{"formula": "ZrVN2", "sg": "Pmma", "xc": "DFT-PBEsol", "remark": "without LO-TO splitting", "maximum zone-center phonon frequency (no LO-TO splitting) [cm-1]": 746}
{"formula": "Bi1 Na2 O6 Ta1", "sg": "R3", "case": "ε_biax = -0.8% in the (0001) plane", "xc": "DFT-PBEsol", "remark": "without LO-TO splitting", "maximum zone-center phonon frequency (no LO-TO splitting) [cm-1]": 808}
{"formula": "In2GaAl3As6", "sg": "P3m1", "xc": "DFT-r2SCAN", "remark": "without LO-TO splitting", "maximum zone-center phonon frequency (no LO-TO splitting) [cm-1]": 377}
{"formula": "Cd1 K2 Se4 Si1", "sg": "I-42m", "case": "same cell size and shape as K2CdSiTe4", "xc": "DFT-HSE06", "remark": "without LO-TO splitting", "maximum zone-center phonon frequency (no LO-TO splitting) [cm-1]": 402}
{"formula": "As1 Ba1 Rb1", "sg": "P6_3/mmc", "xc": "optPBE-vdW", "remark": "without LO-TO splitting", "maximum zone-center phonon frequency (no LO-TO splitting) [cm-1]": 116}
{"formula": "As4 Cu2 Mg2 Sr3", "sg": "P-3m1", "xc": "PET-OMat-S+D3(BJ) (machine-learned potential)", "remark": "without LO-TO splitting", "maximum zone-center phonon frequency (no LO-TO splitting) [cm-1]": 293}
{"formula": "KN3", "sg": "R-3m", "xc": "PET-OMat-S+D3(BJ) (machine-learned potential)", "remark": "without LO-TO splitting", "maximum zone-center phonon frequency (no LO-TO splitting) [cm-1]": 2179, "measured": "KN3 (I4/mcm): highest zone-centre phonon 2030 cm⁻¹ (powder, IR spectroscopy)"}
{"formula": "C2 Cs1 O2", "sg": "C2/m", "case": "+1.2% [010] uniaxial strain", "xc": "DFT-r2SCAN", "remark": "without LO-TO splitting", "maximum zone-center phonon frequency (no LO-TO splitting) [cm-1]": 1788}
{"formula": "O4 Sc1 V1", "sg": "Cmcm", "xc": "DFT-PBEsol", "remark": "without LO-TO splitting", "maximum zone-center phonon frequency (no LO-TO splitting) [cm-1]": 932, "measured": "O4 Sc1 V1 (I41/a): highest zone-centre phonon 826.1 cm⁻¹ (powder, Raman)"}
{"formula": "Se1 Sr1", "sg": "P6_3/mmc", "xc": "DFT-PBEsol", "remark": "without LO-TO splitting", "maximum zone-center phonon frequency (no LO-TO splitting) [cm-1]": 183}
{"formula": "In3 Ni2", "sg": "P-3m1", "case": "ε_biax = +2% in the (11-20) plane", "xc": "DFT-HSE06", "remark": "without LO-TO splitting", "maximum zone-center phonon frequency (no LO-TO splitting) [cm-1]": 195}
{"formula": "ordered Mg0.5Cd0.5Te", "sg": "P-4m2", "case": "at 1 gigapascals", "xc": "DFT-r2SCAN", "remark": "without LO-TO splitting", "maximum zone-center phonon frequency (no LO-TO splitting) [cm-1]": 264}
{"formula": "Ca1 Ge1 Ir2 Si1", "sg": "I4mm", "case": "under biaxial strain of +2% in the (100) plane, other dimensions fixed", "xc": "DFT-PBEsol", "remark": "without LO-TO splitting", "maximum zone-center phonon frequency (no LO-TO splitting) [cm-1]": 382}
{"formula": "Al2 Ga3 In1 P6", "sg": "C222", "xc": "DFT-r2SCAN", "remark": "without LO-TO splitting", "maximum zone-center phonon frequency (no LO-TO splitting) [cm-1]": 434}
{"formula": "VW2", "sg": "P-3m1", "xc": "DFT-PBEsol", "remark": "without LO-TO splitting", "maximum zone-center phonon frequency (no LO-TO splitting) [cm-1]": 271}
{"formula": "GaAlAsSb", "sg": "Pmm2", "xc": "DFT-r2SCAN", "remark": "without LO-TO splitting", "maximum zone-center phonon frequency (no LO-TO splitting) [cm-1]": 349}
{"formula": "Al2 O9 Sr3 Ti1", "sg": "P-3m1", "case": "ε_biax = -0.5% in the (0001) plane", "xc": "DFT-PBEsol", "remark": "without LO-TO splitting", "maximum zone-center phonon frequency (no LO-TO splitting) [cm-1]": 761}
{"formula": "Hg2 P4 Si1 Sn1", "sg": "I-4", "xc": "DFT-r2SCAN", "remark": "without LO-TO splitting", "maximum zone-center phonon frequency (no LO-TO splitting) [cm-1]": 450}
{"formula": "AgNa2LaI6", "sg": "R3", "xc": "DFT-r2SCAN", "remark": "without LO-TO splitting", "maximum zone-center phonon frequency (no LO-TO splitting) [cm-1]": 147}
{"formula": "Hf2IrCu", "sg": "Fm-3m", "case": "on the lattice of Hf2FeCu", "xc": "DFT-PBEsol", "remark": "without LO-TO splitting", "maximum zone-center phonon frequency (no LO-TO splitting) [cm-1]": 171}
{"formula": "Ca1 Cu2 O4", "sg": "I4_1/a", "xc": "DFT-PBEsol", "remark": "without LO-TO splitting", "maximum zone-center phonon frequency (no LO-TO splitting) [cm-1]": 680}
{"formula": "Au1 Lu2 O2", "sg": "I4/mmm", "xc": "DFT-PBEsol", "remark": "without LO-TO splitting", "maximum zone-center phonon frequency (no LO-TO splitting) [cm-1]": 567}
{"formula": "Na2 Pt1 Se2", "sg": "Cmc2_1", "case": "-1.2% [010] uniaxial strain", "xc": "DFT-HSE06", "remark": "without LO-TO splitting", "maximum zone-center phonon frequency (no LO-TO splitting) [cm-1]": 229}
{"formula": "As2 Cu1 O4", "sg": "P4/ncc", "xc": "SevenNet-0 (machine-learned potential)", "remark": "not the ground state; without LO-TO splitting", "maximum zone-center phonon frequency (no LO-TO splitting) [cm-1]": 613, "measured": "As2 Cu1 O4 (tetragonal trippkeite (schafarzikite type), P42/mbc): highest zone-centre phonon 806.4 cm⁻¹ (295 K, Raman spectroscopy)"}
{"formula": "Cd2 S1 Se2 Te1 Zn2", "sg": "Amm2", "xc": "DFT-PBEsol", "remark": "without LO-TO splitting", "maximum zone-center phonon frequency (no LO-TO splitting) [cm-1]": 254}
{"formula": "PdPt2Bi2", "sg": "R-3m", "case": "+2% biaxial strain in the (0001) plane, other dimensions held", "xc": "DFT-PBEsol", "remark": "without LO-TO splitting", "maximum zone-center phonon frequency (no LO-TO splitting) [cm-1]": 157}
{"formula": "In3Al2NSb4", "sg": "R3m", "xc": "DFT-r2SCAN", "remark": "without LO-TO splitting", "maximum zone-center phonon frequency (no LO-TO splitting) [cm-1]": 697}
{"formula": "Ca2HgF6", "sg": "Immm", "xc": "DFT-r2SCAN", "remark": "without LO-TO splitting", "maximum zone-center phonon frequency (no LO-TO splitting) [cm-1]": 377}
{"formula": "N2 Nb1 Y1", "sg": "R-3m", "xc": "DFT-PBEsol", "remark": "without LO-TO splitting", "maximum zone-center phonon frequency (no LO-TO splitting) [cm-1]": 540}
{"formula": "B2 Rh3 Sc1", "sg": "P6/mmm", "case": "[0001]–[1-100] shear strain: +3%", "xc": "DFT-r2SCAN", "remark": "without LO-TO splitting", "maximum zone-center phonon frequency (no LO-TO splitting) [cm-1]": 648}
{"formula": "Sr2CrSbO6", "sg": "C2/m", "xc": "DFT-PBEsol", "remark": "without LO-TO splitting", "maximum zone-center phonon frequency (no LO-TO splitting) [cm-1]": 729}
{"formula": "Au1 Hf1 In1", "sg": "F-43m", "xc": "DFT-r2SCAN", "remark": "without LO-TO splitting", "maximum zone-center phonon frequency (no LO-TO splitting) [cm-1]": 161}